Calculated properties

Compound	Symmetry	Case	experiment	Functional	Result
trigonal MgO6TeTi	P312, no. 149	-	-	SevenNet-0 (machine-learned potential)	heat of formation -2.09 eV per atom
rhombohedral As2Bi2STe5	R3m, no. 160	keeping the Bi2Sb2STe5 lattice	-	r2SCAN+rVV10	average nearest-neighbour interatomic distance 2.938 Å; ⟨d⟩ from the As site to its 6 NNs 2.974 Å
rhombohedral BaF6Ru	R-3m, no. 166	-	-	PBEsol	stiffness matrix element C44 14.67 GPa; maximum site-projected spin moment 1.253 μ_B; Hill-averaged Poisson ratio 0.350; polycrystalline longitudinal sound velocity 3.955 km/s; transverse wave speed c_T in a polycrystalline solid 1.898 km/s; θ_D from elastic constants 261.2 K
tetragonal CdPtW	P4/nmm, no. 129	(001) biaxial strain, ε = -1.5%	-	r2SCAN	calculated band-gap energy 0.00 eV
Ba2PtO4	Pbam	-	-	HSE06	calculated band-gap energy 2.32 eV
monoclinic Nb2O5	P21/m, no. 11	-	Nb2O5 (C2/c): volume = 11.91 Å³/atom (diffraction)	rVV10	cell volume per atom 13.0 Å³ per atom
orthorhombic Mg2Pd2Zn	Immm, no. 71	-	-	HSE06	calculated band-gap energy 0.00 eV
tetragonal Ga5IrSc	P4/mmm, no. 123	-	-	HSE06	cell volume per atom 17.1 Å³ per atom